Computed values

PET-MAD-S 1.6+D3(BJ) (machine-learned potential) gives Bi4S3Te3 (R3m) (+2% uniaxial strain along [1-100]) a volume of 30.1 Å³ per atom. EAM (force field) gives Fe2Co3Ni3 (Fmmm, No. 69) (uniaxial [010] strain of -3%) a volume of 11.1 Å³ per atom. PBEsol predicts that Sr3TiRuO7 (I4mm, No. 107) has a volume of 12.7 Å³ per atom. WC predicts that manganese monosulfide (R-3m, No. 166) has a volume of 16.2 Å³ per atom. When MnS (F-43m) is measured, the volume is 21.95 Å³/atom (diffraction). r2SCAN gives Ti3Nb3Al2C4 (P-3m1) (-1% biaxial strain in the (0001) plane) a volume of 12.9 Å³ per atom. PBE gives tetragonal perovskite potassium niobium oxide a volume of 13.4 Å³ per atom. In the lab, it shows a volume of 12.98 Å³/atom (diffraction). LDA gives Y3ScO6 (R3, No. 146) (-0.5% biaxial strain parallel to (10-10)) a volume of 13.1 Å³ per atom. PBE+D3(BJ) gives In2SeS (P6_3mc, No. 186) a volume of 27.9 Å³ per atom.